Simulation summary

| Formula | Symmetry | System | Method | Remark | Result | experiment |
|---|---|---|---|---|---|---|
| Nb2Mn3Si | R-3m | - | HSE06 hybrid DFT | - | theoretical E_gap 0.00 eV | - |
| Sr3PdAs4 | Immm | +2.4% biaxial strain in the (001) plane | HSE12s | - | ΔE vs. the undeformed cell 9.265 meV atom⁻¹; avg. in-plane stress (+ = tension) 2.210 GPa | - |
| orthorhombic MgIr3 | Cmmm | - | vdW-DF-cx | without LO-TO splitting | highest Γ-point phonon frequency 340 cm-1 | - |
| CdIn2PbO6 | R-3 | - | M06 | - | theoretical E_gap 2.05 eV | - |
| orthorhombic AlInAsP | P222_1 | - | DFT (PBEsol) | - | V/N 24.0 A^3/atom | - |
| hexagonal LaFBr2 | P6_3/mmc | -0.75% uniaxial strain along [11-20] | DSH | - | theoretical smallest valence-to-conduction band gap at the same k-point 6.445 eV | - |
| scheelite-type LuVO4 | I41/a | +3% shear strain between [100] and [001] | r2SCAN meta-GGA | - | static dielectric constant κ 16.0 | - |
| hexagonal RhRu2 | P6_3/mmc | - | HSE06 hybrid DFT | - | theoretical E_gap 0.00 eV | - |
| trigonal AgScSe2 | P-3m1 | at 2 GPa | DFT (PBEsol) | - | cell length a 3.823 angstrom; unit-cell parameter c 6.415 angstrom; ρ 6.357 g/cm³; mean nearest-neighbor separation 2.708 angstrom; shortest bond length from Ag to its first coordination sphere 2.770 angstrom; maximum distance from Ag to its first-shell neighbors 2.770 angstrom | AgScSe2 (orthorhombic, AgErSe2 type, P212121) at ambient pressure: density 5.33 g/cm³ (X-ray density) |
| tetragonal Co2GaSc | I4/mmm | - | DFT (PBEsol) | - | V/N 12.7 A^3/atom | - |
| monoclinic VMgO2 | C2/m | +2% uniaxial strain along [100] | HSE06 hybrid DFT | - | V/N 9.7 A^3/atom | - |
| Au | - | -0.75% uniaxial strain along [111] | r2SCAN meta-GGA | doubtful: the cell may not be fully relaxed | e-ph resistivity at 300 K (I ∥ ab) 2.915 μΩ cm; phonon-limited resistivity along the c axis at 300 K 2.815 μΩ cm; λep 0.211; mean free path of electrons at 300 K 30.67 nm | unstrained Au (Fm-3m): resistivity 2.35 μΩ cm (DC), electron–phonon coupling constant 0.13 (femtosecond pump-probe reflectivity); unstrained Au (fcc, Fm-3m): resistivity 2.35 μΩ cm (293 K) |
| La2Ir2Ni | Immm | +4.5% biaxial strain in the (001) plane | HSE06 hybrid DFT | - | density of states within about 0.2 eV of the Fermi energy 0.400 states/eV per atom; ΔE vs. the undeformed cell 53.14 meV atom⁻¹; avg. in-plane stress (+ = tension) 8.325 GPa | - |
| NaAg2InCl6 | R3 | - | PET-OMat-S (machine-learned potential) | - | V/N 25.4 A^3/atom | - |
| trigonal Zn2Ti | P-3m1 | - | HSE06 hybrid DFT | - | density of states within about 0.2 eV of the Fermi energy 0.421 states/eV per atom | - |
| rhombohedral YKTe2 | R-3m | - | PET-OMAD-S (machine-learned potential) | - | V/N 34.2 A^3/atom | - |
| tetragonal HgNa2SiSe4 | I-42m | - | HISS | - | V/N 24.1 A^3/atom | - |
| tetragonal Mo3Nb2Ti | P4/mmm | - | r2SCAN meta-GGA | - | room-temperature resistivity 15.2 μΩ cm | - |
| cubic AlCsH4 | F-43m | - | SCAN+rVV10 | - | V/N 20.2 A^3/atom | - |
| monoclinic AlSc2Cu3O6 | C2/m | - | r2SCAN meta-GGA | - | V/N 11.8 A^3/atom | - |
| cubic SnS2 | Fd-3m | +3.6% shear strain between [001] and [110] | DFT-LDA | - | theoretical E_gap 0.90 eV | SnS2 (P-3m1): band gap 2.22 eV (single crystal, n-type, grown by chlorine vapor transport) |
| Nb2AlC | R-3m | +3% biaxial strain in the (0001) plane, other dimensions held | HSE06 hybrid DFT | - | theoretical E_gap 0.00 eV | unstrained Nb2AlC (MAX phase): band gap 0 eV (metallic, no gap) |
| hexagonal BiCa | P6_3/mmc | +0.8% biaxial strain in the (0001) plane | DFT (PBEsol) | doubtful | ΔE vs. the undeformed cell 1.110 meV atom⁻¹ | - |
| orthorhombic Ta2O5 | Cmmm | at 6 GPa | HSE06 hybrid DFT | - | theoretical smallest valence-to-conduction band gap at the same k-point 4.357 eV | Ta2O5 (Amm2) at ambient pressure: band gap 4.0 eV (powder, diffuse reflectance) |
| hexagonal KF | P6_3/mmc | - | DFT (PBEsol) | without LO-TO splitting | highest Γ-point phonon frequency 210 cm-1 | KF (Fm-3m): highest zone-centre phonon 185.8 cm⁻¹ |
| ZrSe2 | R-3m | +1.5% biaxial strain in the (0001) plane | PET-OMat-S+D3(BJ) (machine-learned potential) | - | V/N 25.6 A^3/atom | - |
| orthorhombic WSnCu6Se4S4 | Imm2 | +2.4% biaxial strain in the (010) plane | HSE06 hybrid DFT | - | minimum optical phonon frequency ω_min at the Γ point (imaginary modes negative) 51.06 cm-1 | - |
| monoclinic Ca2LiNaSbP | Pm | - | HSE06 hybrid DFT | - | theoretical E_gap 1.75 eV | - |
| rock-salt InSe | - | +1% uniaxial strain along [001] | r2SCAN-L | - | density of states within about 0.2 eV of the Fermi energy 0.510 states/eV per atom; Fermi velocity averaged over the Fermi surface 7.924 10⁵ m/s; ΔE vs. the undeformed cell 0.156 meV atom⁻¹; σ (uniaxial, tension positive) 0.220 GPa | - |
| tetragonal ZnCd3Se4 | I-42m | - | DFT (PBEsol) | without LO-TO splitting | highest Γ-point phonon frequency 206 cm-1 | - |
| trigonal InNH2 | P3m1 | - | DD-RSH-CAM | - | theoretical smallest valence-to-conduction band gap at the same k-point 3.938 eV | - |
| monoclinic Sn2MoHfS8 | C2/m | - | DFT (PBEsol) | - | density of states within about 0.4 eV of the Fermi energy 0.450 states/eV per atom; Hill-averaged shear modulus GH 23.11 GPa; aggregate Young's modulus Y (VRH) 56.98 GPa; Voigt-Reuss-Hill Poisson ratio ν_VRH 0.233; speed of sound (longitudinal, polycrystalline) 3.734 km s⁻¹; vt (polycrystal) 2.203 km s⁻¹ | - |